With PBEsol, we obtain for Pt4Pb7Sb in R3 a DOS near EF (about ±0.4 eV) of 0.495 states/eV per atom. Calculations on ZnBiF6 in R-3, #148 with PBEsol yield a volume of 16.2 Å3/atom. Calculations on LuYCo4 in F-43m with PET-OMat-S (machine-learned potential) (remark: without LO-TO splitting) yield a top zone-centre optical mode of 248 cm^-1. With GW (G0W0 from PBEsol), we obtain for ScGaN2 in P3m1, #156 (under 3 GPa) a computed minimum vertical band gap of 3.124 eV. Calculations on CdHgCo4O8 in F-43m, #216 with revPBE yield a computed energy gap of 0.58 eV. Calculations on Hf2Nb3N5 in R-3m, #166 with PET-MAD-S 1.6 (machine-learned potential) yield a formation energy per atom of -1.48 eV atom⁻¹. With PW91, we obtain for aluminum orthovanadate (AlVO4) in I-4m2, #119 a volume of 10.4 Å3/atom. With PBE+U, we obtain for Sr2NiP2O8 in C2/m a maximum site-projected spin moment of 1.800 μ_B. Calculations on IrPt3 in P4/mmm, #123 with PBE yield a DOS near EF (about ±0.2 eV) of 1.713 states/eV per atom. With PBEsol, we obtain for In2GaAlO6 in Cm (remark: doubtful) a hole conductivity effective mass (directional harmonic mean) of 0.770 m_0. With PBE, we obtain for Cs2LaTa2O8 in P4/mmm, #123 (uniaxial [100] strain of -1.6%) a computed energy gap of 0.00 eV. Calculations on BiSbSeTe2 in Cm, #8 (uniaxial [100] strain of -1.6%) with r2SCAN+D3(BJ) yield a computed minimum vertical band gap of 0.349 eV. Calculations on Sc2InGaO6 in P-3m1, #164 with PBE0 yield a computed minimum vertical band gap of 4.526 eV. With r2SCAN, we obtain for Hf2ZrO6 in P-3m1 (at 5 GPa) a volume of 10.6 Å3/atom. With PET-MAD-S 1.6+D3(BJ) (machine-learned potential), we obtain for In2Ga2SSe3 in P3m1, #156 (under 2 GPa) a volume of 24.6 Å3/atom. With PET-OMat-S (machine-learned potential), we obtain for NiSi in Pmmn (-0.75% uniaxial strain along [100]) a strain energy of 0.153 meV per atom and a σ_uniaxial (tensile > 0) of -0.713 GPa. With PBEsol, we obtain for covellite CuS in P63/mmc (at 2.5 GPa) a volume of 16.0 Å3/atom. In the lab, CuS (P63/mmc) at ambient pressure shows a volume of 17.01 Å³/atom (diffraction). With PET-OMat-S+D3(BJ) (machine-learned potential), we obtain for BiSbSTe2 in R3m, #160 a Hill-averaged shear modulus GH of 16.81 GPa, a Young's modulus (Voigt–Reuss–Hill average) of 44.09 GPa, an elastic constant C11 of 66.95 GPa, an elastic constant C12 of 27.84 GPa, an elastic constant C13 of 28.97 GPa and an elastic constant C33 of 49.13 GPa. With PBE, we obtain for rock-salt zirconium monocarbide in Fm-3m, #225 a formation energy per atom of -0.92 eV atom⁻¹. Measurements on ZrC (Fm-3m) find a formation enthalpy of -44.1 kcal/mol (298 K). With PBEsol, we obtain for Ti2NbGe6 in C222, #21 a DOS near EF (about ±0.2 eV) of 0.342 states/eV per atom. With PBE, we obtain for La2VOs2B2 in C2/c, #15 a formation energy per atom of -0.24 eV atom⁻¹. Calculations on SiGe in R-3m, #166 with PBE yield a computed energy gap of 0.38 eV. In the lab, Si0.5Ge0.5 (alloy, amorphous) shows an optical gap of 1.45 eV (film, hydrogenated a-Si,Ge:H, about 50 at.% Ge, glow discharge, Tauc plot). With PBEsol, we obtain for Ti3Co3PbSi2 in P-62m, #189 a volume of 14.1 Å3/atom. With SevenNet-l3i5 (machine-learned potential), we obtain for cadmium(II) sulfide (CdS) in P6_3mc, #186 (biaxial ε∥ = +0.5%, (10-10) plane) a strain energy of 0.287 meV per atom and an avg. in-plane stress (+ = tension) of 0.352 GPa. With MACE-MPA-0 (machine-learned potential), we obtain for LiC in P6_3/mmc, #194 a volume of 12.9 Å3/atom. In experiments on LiC (Immm), the volume is 11.99 Å³/atom (diffraction). With r2SCAN, we obtain for CsMn2P2 in I4/mmm, #139 (↑↓↑↓ spin stacking of (001) planes) a DOS near EF (about ±0.4 eV) of 0.513 states/eV per atom and a maximum site-projected spin moment of 2.028 μ_B. When CsMn2P2 (I4/mmm) is measured, the ordered moment is 2.94 μB (for Mn, at 3.5 K, by neutron diffraction, on a powder). Calculations on an ultrathin sheet of CrPSe4 (+6% in-plane biaxial strain) with HSE06 yield a net magnetic moment μ of 0.50 μB per atom. Calculations on Li2ZrTeO6 in R3, #146 with PBEsol yield a computed minimum vertical band gap of 3.224 eV. With PBEsol, we obtain for BaPbZr2O6 in Cm, #8 a computed minimum vertical band gap of 3.747 eV. With PBE+U, we obtain for NaSbVO4 in P4_322, #95 a net magnetic moment μ of 0.00 μB per atom. Calculations on InGaAl2P4 in Cm (-1.5% biaxial strain in the (001) plane) with HSE06@PBE yield a computed energy gap of 2.00 eV. Calculations on PbZnSSe in P3m1, #156 (cell parameters taken from PbCdSSe) with HSE06@PBE yield a computed energy gap of 1.59 eV.